[GGA-PBEsol] K3Ta2AsO9 [P-3m1]: electron effective mass = 0.65 m₀
[GGA-PBEsol] Pt5Zn3 [R-3m]: bulk elastic modulus = 225 GPa
[M06-SX] Cs4AsI [R-3m] (remark: doubtful: the gap is so narrow that the bands may be crossed or inverted): computed VBM–CBM gap = 0.09 eV
[LDA] PdTe2 [P-3m1]: cell volume per atom = 23.5 Å3/atom [lab value: volume 23.90 Å³/atom (113 K, diffraction)]
[PET-OMat-S (machine-learned potential)] VGe2 [I4/mmm]: cell volume per atom = 14.9 Å3/atom
[PET-OMAD-S (machine-learned potential)] GaAl2PSb2 [P3m1], +2.4% biaxial strain in the (0001) plane: average lattice thermal conductivity at 300 K = 13.22 W m⁻¹ K⁻¹, phonon thermal conductivity perpendicular to the c-axis at 300 K = 13.61 W m⁻¹ K⁻¹, lattice thermal conductivity κL along c at 300 K = 12.44 W m⁻¹ K⁻¹, isotropic average of the lattice thermal conductivity tensor at 300 K in the absence of isotopic disorder = 13.42 W m⁻¹ K⁻¹
[r²SCAN] hexagonal HfB2: phonon-limited in-plane resistivity ρab at 300 K = 4.691 micro-ohm cm, electron-phonon coupling constant λ = 0.134, electronic mean free path at T = 300 K = 45.76 nm [lab value: resistivity 10 μΩ cm]
[r2SCAN-L] Lu2C3N6 [R-3c]: cell volume per atom = 15.2 Å3/atom [lab value: volume 15.13 Å³/atom (293 K, diffraction)]
[HSE06] MgCdZn3S5 [R3m]: computed lowest direct band-gap energy E_dir = 2.828 eV
[GGA-PBEsol] Al5As2Sb3 [R-3m], biaxial ε∥ = -2%, (11-20) plane: cell volume per atom = 20.6 Å3/atom
[GGA-PBEsol] Al2CS [P-4m2]: directional harmonic mean hole mass ⟨1/mh*⟩⁻¹ = 0.450 m₀, Voigt–Reuss–Hill shear modulus = 66.66 GPa, polycrystalline Young's modulus (Hill) = 168.3 GPa, second-order elastic constant C11 = 245.8 GPa, second-order elastic constant C12 = 26.20 GPa
[HSE06] NaTlFe2Se4 [C2]: computed VBM–CBM gap = 1.56 eV
[HSE06] Sc6GaN7 [I4/mmm]: E_form = -1.79 eV/atom
[r²SCAN] LuCoC2 [Amm2]: cell volume per atom = 11.3 Å3/atom
[PET-OMat-S (machine-learned potential)] NaGaO2 [R-3m] (remark: without LO-TO splitting): highest Γ-point phonon frequency = 538 cm^-1
[r2SCAN+SOC] BaTa2As2O11 [R-3m]: computed lowest direct band-gap energy E_dir = 3.236 eV